DFT results

At the r2SCAN+rVV10 level, CsTlTe2 (I4/mcm) shows a theoretical density of 6.24 g/cm3 and a cohesive energy of 2.73 eV atom⁻¹.

At the r2SCAN level, Rb2NiP2 (Cmcm) shows a bulk modulus of 24 GPa.

According to r2SCAN, intermetallic TiMoOs2 (Fm-3m) has a formation enthalpy of -0.17 eV atom⁻¹.

At the r2SCAN level, Cs2Al2Sn3O10 (C2/m) shows a net magnetic moment μ of 0.00 μ_B/atom.

At the HSE06 level, LiAlSe2 (lithium aluminum selenide) (I-42d) shows a theoretical bandgap energy of 4.00 eV. As measured, LiAlSe2 (Pna21) has a band gap of 3.6 eV (powder, optical band gap).

According to r2SCAN, SiO2 (Immm) has a cell volume per atom of 22.3 Å³/atom. When SiO2 (P3221) is measured, the volume is 12.56 Å³/atom (298 K, diffraction).

According to r2SCAN, Rb3PtH5 (rubidium platinum hydride) (P4/mbm) has a net magnetic moment μ of 0.00 μ_B/atom.

According to r2SCAN, half-Heusler HfPtGe has a theoretical density of 12.82 g/cm3, an energy relative to competing phases of -243 meV per atom and a cohesive energy of 6.38 eV atom⁻¹.

According to r2SCANh, YBi2O4Cl (P4/mmm) has a formation enthalpy of -2.23 eV atom⁻¹.

According to HSE06, Na(HF)2F·H2O (P-1) has a theoretical smallest direct band-gap energy E_g,dir of 8.09 eV.

At the r2SCAN+U level, AgNiCoF6 (P42/m) shows a largest atomic magnetic moment of 3.09 μ_B, a μ_0M_s of 0.00 T and an energy advantage of parallel spin alignment over the best alternative arrangement of -118 meV per magnetic atom.

According to r2SCAN+rVV10, marcasite LiO2 (Pnnm) has a theoretical bandgap energy of 0.35 eV.

According to HSE06, BaSiF6 (R-3m) has a formation enthalpy of -3.71 eV atom⁻¹. Measurements on it find a formation enthalpy of -2894 kJ/mol (298 K).

According to r2SCAN+U, Sr7V2O10 (strontium vanadium oxide) (I4/mmm) has a cell volume per atom of 15.5 Å³/atom.

According to r2SCAN+rVV10, NaInSnSe4 (sodium indium tin selenide) (I-4) has a cell volume per atom of 30.7 Å³/atom.

According to r2SCAN, ZrGeO4 (I41/a) has a theoretical density of 6.02 g/cm3, an energy relative to competing phases of -15 meV per atom and a cohesive energy of 6.29 eV atom⁻¹.